Within r²SCAN, CoRh3Bi4P4 in P1 is found to have a unit-cell parameter a of 6.263 angstrom, a unit-cell parameter b of 6.333 angstrom, a lattice parameter c of 6.359 angstrom, a calculated density of 9.554 g/cm3, a mean nearest-neighbour distance of 2.414 angstrom and a shortest bond length from P to its first coordination sphere of 2.236 angstrom. monoclinic C₁₂H₈O₂S in C2/c (at 1.5 gigapascals) was studied in HSE06+D3, where its unit-cell parameter a equals 9.704 angstrom, its unit-cell parameter b equals 13.51 angstrom, its lattice parameter c equals 6.670 angstrom, its calculated density equals 1.643 g/cm3, its mean nearest-neighbour distance equals 1.179 angstrom and its shortest bond length from O to its first coordination sphere equals 1.434 angstrom. When C12H8O2S (C2/c) is measured, a = 10.043, b = 13.844, c = 7.024 Å (single crystal, 173 K, single-crystal X-ray diffraction, on the paper's own axes). tetragonal Ba₂MnTeO₆ in I4/mmm was studied in r²SCAN (remark: not the ground state), where its unit-cell parameter a equals 5.814 angstrom, its lattice parameter c equals 8.225 angstrom, its calculated density equals 6.607 g/cm3 and its mean nearest-neighbour distance equals 2.160 angstrom. orthorhombic IrB₂ in Pmmn (at 20 gigapascals) was studied in r²SCAN, where its unit-cell parameter a equals 3.054 angstrom, its unit-cell parameter b equals 4.459 angstrom, its lattice parameter c equals 3.966 angstrom, its calculated density equals 13.15 g/cm3, its mean nearest-neighbour distance equals 1.891 angstrom and its shortest bond length from Ir to its first coordination sphere equals 2.126 angstrom. hexagonal Nb₃MoN₄ in P-6m2 (+0.5% equibiaxial strain in (0001)) was studied in r²SCAN, where its unit-cell parameter a equals 2.969 angstrom, its lattice parameter c equals 11.09 angstrom, its calculated density equals 8.446 g/cm3, its mean nearest-neighbour distance equals 2.196 angstrom, its shortest bond length from Mo to its first coordination sphere equals 2.177 angstrom and its longest center-to-vertex distance in the Mo coordination polyhedron equals 2.177 angstrom. Within HSE, Li2AgAsI6 in R-3 is found to have a unit-cell parameter a of 7.290 angstrom, a lattice parameter c of 20.95 angstrom, a calculated density of 4.951 g/cm3, a mean nearest-neighbour distance of 2.905 angstrom, a shortest bond length from I to its first coordination sphere of 2.866 angstrom and a longest center-to-vertex distance in the I coordination polyhedron of 3.062 angstrom. Within GGA-PBEsol, CoPtCu5 in Cm is found to have a unit-cell parameter a of 10.95 angstrom, a unit-cell parameter b of 2.611 angstrom, a lattice parameter c of 6.227 angstrom, a calculated density of 11.44 g/cm3, a mean nearest-neighbour distance of 2.496 angstrom and a lattice angle β of the conventional cell of 111.2 deg. Within r²SCAN, Cd2Hg3ZnS6 in Cm (at 4 GPa) is found to have a unit-cell parameter a of 14.99 angstrom, a unit-cell parameter b of 4.017 angstrom, a lattice parameter c of 9.658 angstrom, a calculated density of 6.426 g/cm3, a mean nearest-neighbour distance of 2.437 angstrom and a shortest bond length from Cd to its first coordination sphere of 2.496 angstrom.